We ran PBE on the point defect Ge_Ga in Al3GaO6 in R3 (1/4 substitution) and found that its computed widest gap near the Fermi level is 3.253 eV and its computed gap between filled and empty levels is 0.079 eV. As measured, Al3GaO6 (alloy, R-3c) has a band gap of 7.88 eV (film, XPS energy-loss onset).
When silicon carbide (SiC) in P3m1 is calculated with PBE0, the computed widest gap near the Fermi level is 3.431 eV and the computed gap between filled and empty levels is 3.431 eV. In the lab, SiC (phase not stated) shows a band gap of 3.23 eV (one of several polytypes).
We ran HSE06 on chalcopyrite BeSiN2 in I-42d and found that its computed widest gap near the Fermi level is 4.865 eV and its computed gap between filled and empty levels is 4.865 eV.
We ran HSE06 on PbCd2SeTe2 in Cm and found that its computed widest gap near the Fermi level is 1.794 eV and its computed gap between filled and empty levels is 1.794 eV.
We ran PBE+D3 on Al4Te2SeS in P3m1 and found that its computed widest gap near the Fermi level is 0.921 eV and its computed gap between filled and empty levels is 0.921 eV.
We ran PBE on an atomically thin sheet of GeSb2SeTe3 (with +1% equibiaxial strain applied in the sheet plane) and found that its computed widest gap near the Fermi level is 0.707 eV and its computed gap between filled and empty levels is 0.707 eV.
When magnesium aluminate (MgAl2O4) in Imma is calculated with PBEsol, the computed widest gap near the Fermi level is 4.647 eV and the computed gap between filled and empty levels is 4.647 eV.
When defect chalcopyrite cadmium gallium telluride is calculated with LDA, the computed widest gap near the Fermi level is 0.880 eV and the computed gap between filled and empty levels is 0.880 eV.
We ran PBEsol on GeSi7 in R3m (+1% biaxial epitaxial strain on (0001), i.e. {111} referred to the cubic parent cell) and found that its computed widest gap near the Fermi level is 0.349 eV and its computed gap between filled and empty levels is 0.349 eV.
We ran PBE on the point defect N_O (next to 3 Mg and 1 Zn) in ZnMgO2 in P3m1 (1/16 substitution) and found that its computed widest gap near the Fermi level is 1.360 eV and its computed gap between filled and empty levels is 0.000 eV. Experimentally, ZnMgO2 (alloy, P63mc) has a band gap of 4.5 eV (film).
When Ga4As3P in P-43m is calculated with HSE06@PBE, the computed widest gap near the Fermi level is 1.209 eV and the computed gap between filled and empty levels is 1.209 eV. Experiment gives Ga4As3P (alloy, F-43m) a band gap of 1.72 eV (film, photoluminescence).
We ran HSEsol on the point defect Si_Ti[0] in TiSiN2O in P1 (30 atoms/cell) and found that its computed widest gap near the Fermi level is 3.811 eV and its computed gap between filled and empty levels is 3.811 eV.